Calculated properties

With DFT (PBEsol), we obtain for SrMgPd2Hg (space group I-4m2) a B0 of 70 GPa.
With r2SCAN meta-GGA, we obtain for VPd6In (space group P4/mmm) an a of 3.926 Å, a c lattice constant of 7.906 Å, a density of 10.96 g cm⁻³ and an average nearest-neighbor distance of 2.734 Å.
Calculations on Ru2NiAl3 (space group P4/mmm) with MACE-MPA-0 (machine-learned potential) yield an E_f of -0.69 eV/atom.
With HSE06 hybrid DFT, we obtain for K4PdP2 (space group R-3m) a calculated bandgap of 0.00 eV.
Calculations on Mg2Cd5STe6 (space group Cm) (uniaxially strained by -2% along [010]) with DFT (PBEsol) yield a harmonic mean of the directional hole effective masses of 0.390 m_0, a strain energy per atom of 1.744 meV/atom and a tension-positive uniaxial stress of -0.827 GPa.
With SevenNet-0 (machine-learned potential), we obtain for Fe4Pt3Pd2 (space group C2/m) a B0 of 175 GPa.
Calculations on NaGeBiTe3 (space group P3m1) with DFT (PBEsol) yield a calculated bandgap of 0.82 eV.
Calculations on HgGaSbTe (space group R3m) with SevenNet-l3i5 (machine-learned potential) yield a B0 of 31 GPa.
With r2SCAN meta-GGA, we obtain for Rb2K2Pb2SnSi (space group Amm2) a N(E) within ~0.2 eV of EF of 0.652 states/eV per atom.
Calculations on CoAg4Cu5 (space group P3m1) with DFT-LDA yield a N(E) within ~0.2 eV of EF of 0.719 states/eV per atom, a largest atomic spin magnetic moment of 0.000 Bohr magnetons and a spin polarization around the Fermi energy of -35.84 %.
With PBEsol+DMFT, we obtain for Co4NiVS8 (space group R3m) (+1% biaxial strain parallel to (0001)) a largest long-lived d-shell local moment in the paramagnetic state of 1.617 Bohr magnetons and a maximum short-time (τ = 0) d-shell moment of 1.952 Bohr magnetons.
With PBEsol+DMFT, we obtain for Ni3Bi2Te2 (space group C2/m) a largest long-lived d-shell local moment in the paramagnetic state of 0.094 Bohr magnetons, a maximum short-time (τ = 0) d-shell moment of 0.977 Bohr magnetons and an effective mass enhancement of 1.235.
With rev-vdW-DF2, we obtain for SnSSe (space group C2/m) an E_f of -0.42 eV/atom.
With DFT (PBEsol), we obtain for Sc5SeS4 (space group Immm) (uniaxially strained by -1% along [100]) a N(E) within ~0.2 eV of EF of 0.530 states/eV per atom, a strain energy per atom of 0.591 meV/atom and a tension-positive uniaxial stress of -1.037 GPa.
As measured, CH7F5N6O2S (P-1) at ambient pressure has a volume of 10.11 Å³/atom (293 K, diffraction). With rVV10, we obtain for CH7F5N6O2S (space group P-1) (at 1 GPa) a V/N of 9.2 Å³ per atom.
Calculations on Ba2Y2O5 (space group P21/c) with r2SCAN meta-GGA (remark: doubtful: the cell's symmetry or starting geometry may have kept it from a lower structure) yield an onset energy of strong light absorption (abs. coeff. 10/μm) of 5.012 eV, a 589 nm reflectivity of 8.398 %, a n(589 nm) of 1.816, a n(193 nm) of 2.200 and an absorption index k at 193 nm of 0.761.
With HSE06 hybrid DFT, we obtain for MgCd2SnS4 (space group Imm2) (remark: doubtful: it includes the strain energy of another functional's geometry) an E_f of -0.48 eV/atom.
Calculations on Sc2Pd2Pb (space group P4/mbm) with DFT (PBEsol) yield a V/N of 19.0 Å³ per atom.
With DFT (PBEsol), we obtain for V2CrRh9 (space group P4/mmm) (on the lattice of V2CrCo9) a vt (polycrystal) of 5.002 km s⁻¹ and a Debye temperature ΘD from the average sound velocity of 764.6 K.
With HSE06+D3, we obtain for Ga2TeSe (space group P-6m2) a V/N of 28.0 Å³ per atom.
Calculations on NaLiSc2S4 (space group P3m1) with HSE06 hybrid DFT yield a calculated min. direct gap of 3.449 eV and a harmonic mean of the directional hole effective masses of 0.516 m_0.
Measurements on C22H12S4 (P-1) at ambient pressure find a volume of 10.92 Å³/atom (93 K, diffraction). Calculations on C22H12S4 (space group P-1) (at 3 GPa) with rVV10 (remark: doubtful: the cell isn't fully relaxed) yield a V/N of 9.6 Å³ per atom.
Calculations on Hf4FeCuP2 (space group Pm) (uniaxially strained by +3% along [001]) with PBEsol+DMFT yield a largest long-lived d-shell local moment in the paramagnetic state of 0.387 Bohr magnetons, a maximum short-time (τ = 0) d-shell moment of 1.770 Bohr magnetons and an effective mass enhancement of 1.186.
Calculations on NaAuF4 (space group P4/mmm) with r2SCAN meta-GGA yield a calculated bandgap of 0.00 eV.
Calculations on Mo3TiTe8 (space group C2/m) with rev-vdW-DF2 yield an E_f of -0.30 eV/atom.
With r2SCAN meta-GGA, we obtain for ScAl2Ga2N5 (space group I-4m2) (+0.5% biaxial strain parallel to (001)) a V/N of 11.6 Å³ per atom.
Calculations on RhCo5 (space group C2/m) with DFT (PBEsol) yield an E_f of 0.06 eV/atom.
With r2SCAN meta-GGA, we obtain for Sc2TeS (space group R3m) (-1% biaxial strain parallel to (10-10)) a strain energy per atom of 2.481 meV/atom and an average in-plane stress (tensile positive) of -1.814 GPa.
Calculations on Nb2AlC MAX phase (space group P63/mmc) (+1.2% uniaxial strain along [11-20]) with r2SCAN meta-GGA yield a V/N of 14.6 Å³ per atom.
With r2SCAN meta-GGA, we obtain for RbCaVI2Cl4 (space group C2) (no spin) (remark: doubtful: it includes the strain energy of another functional's geometry) a total energy referenced to the ferromagnetically initialised calculation of 1644 meV per V atom.
With HSE06 hybrid DFT, we obtain for YFeTl5 (space group I4/mmm) a V/N of 25.5 Å³ per atom.
Calculations on WCr4Al (space group F-43m) with r2SCAN meta-GGA yield a N(E) within ~0.2 eV of EF of 0.527 states/eV per atom.